Calculated properties

| Crystal | Space group | System | Method | Computed energy gap [eV] | experiment |
|---|---|---|---|---|---|
| CdZn3Se4 | P-4m2 | -0.75% biaxial strain in the (110) plane | PBEsol | 0.94 | CdZn3Se4 (alloy, F-43m): band gap 2.46 eV (film, 15 K, photoluminescence) |